tetragonal Ti₂PdIn in P4/mmm; AM05; mean atomic volume: 16.6 Å^3/atom
rhombohedral HgIn₄As₄S in R3m; HSE06; mean atomic volume: 28.1 Å^3/atom
cubic BaSrPb in F4̄3m; r2SCAN; mean atomic volume: 47.4 Å^3/atom
tetragonal MoB in I4₁/amd; LDA; mean atomic volume: 10.0 Å^3/atom; vs lab value: volume = 10.23 Å³/atom (diffraction)
PbCdSn2Se4 in P2/m, +1.5% uniaxial strain along [100]; r2SCAN; mean atomic volume: 26.9 Å^3/atom
orthorhombic Ga₃AlN₃Sb in Amm2; PBEsol; mean atomic volume: 14.6 Å^3/atom
anti-rutile Ti₂N; r2SCAN; mean atomic volume: 12.3 Å^3/atom; vs lab value: volume = 12.37 Å³/atom (diffraction)
rhombohedral ScCuSeTe in R3̄m; MACE-MPA-0 (machine-learned potential); mean atomic volume: 25.0 Å^3/atom
orthorhombic BaCd₃O₄ in Cmmm; r2SCAN; mean atomic volume: 17.9 Å^3/atom
CdLa3O in Pm-3m, +2% uniaxial strain along [110]; HSE06; mean atomic volume: 26.6 Å^3/atom
SrInBi2 in C2/m; SOGGA11; mean atomic volume: 31.9 Å^3/atom
NbRu3 in P63/mmc; HISS; mean atomic volume: 14.1 Å^3/atom
orthorhombic Ag₂Te in Cmcm; PBEsol; mean atomic volume: 25.0 Å^3/atom; vs lab value: Ag2Te (P21/c): volume = 22.61 Å³/atom (diffraction)
orthorhombic Li₂Ga in Cmcm, [010] axis strained uniaxially by +1%; PET-MAD-S 1.6 (machine-learned potential); mean atomic volume: 15.4 Å^3/atom; vs lab value: unstrained Li2Ga (Cmcm): volume = 15.83 Å³/atom (diffraction)
tetragonal CsNaH₂I₄ in I422; r2SCAN; mean atomic volume: 37.6 Å^3/atom
cubic AlN in F4̄3m, [111] axis strained uniaxially by -1.5%; MEAM (force field); mean atomic volume: 10.3 Å^3/atom; vs lab value: unstrained AlN (P63mc): volume = 10.43 Å³/atom (diffraction)
monoclinic KTlCu₂Br₂Cl₂ in C2; PBEsol; mean atomic volume: 27.9 Å^3/atom
orthorhombic InGaAl₂N₄ in Amm2; PET-OMAD-S (machine-learned potential); mean atomic volume: 11.9 Å^3/atom
tetragonal Hf₂IrPtCu₂Al₂ in P4̄m2; PET-MAD-S 1.6 (machine-learned potential); mean atomic volume: 15.4 Å^3/atom
SnGe4SSe4 in R3m, -1% uniaxial strain along [0001]; r2SCAN; mean atomic volume: 24.0 Å^3/atom
orthorhombic ZrTa₂C in Cmmm, ε_biax = -1% in the (001) plane; vdW-DF-cx; mean atomic volume: 15.8 Å^3/atom
monoclinic Pb₇Sn₃ in C2/m, ε_biax = +2% in the (001) plane; PBEsol; mean atomic volume: 29.6 Å^3/atom
tetragonal Nb₂RuNi in P4/mmm; PET-OMat-S (machine-learned potential); mean atomic volume: 15.2 Å^3/atom
Al3P2As in Imm2, -1.6% biaxial strain in the (001) plane; GFN1-xTB (tight binding); mean atomic volume: 21.1 Å^3/atom
tetragonal PtNiGe in P4/nmm; r2SCAN+rVV10; mean atomic volume: 13.4 Å^3/atom
orthorhombic In₂GeCl₂Br₂ in Immm; SCAN+rVV10; mean atomic volume: 29.2 Å^3/atom
monoclinic Ba₂SrCaSe₄ in P2/m; r2SCAN; mean atomic volume: 32.5 Å^3/atom
rhombohedral Bi₃SbSe₂Te₄ in R3m, [11̄00] axis strained uniaxially by -0.75%; rVV10; mean atomic volume: 33.3 Å^3/atom
tetragonal CdZnGe₂Bi₄ in I4̄, ε_biax = -4.5% in the (001) plane; MACE-MPA-0 (machine-learned potential); mean atomic volume: 33.2 Å^3/atom
monoclinic SrGa₂O₄ in P2₁; GAM; mean atomic volume: 15.5 Å^3/atom; vs lab value: SrGa2O4 (P21/c): volume = 14.42 Å³/atom (diffraction)
triclinic MgGa₂SeSTe₂ in P1; LDA; mean atomic volume: 26.7 Å^3/atom
TiMo3 in Immm; PBEsol; mean atomic volume: 15.3 Å^3/atom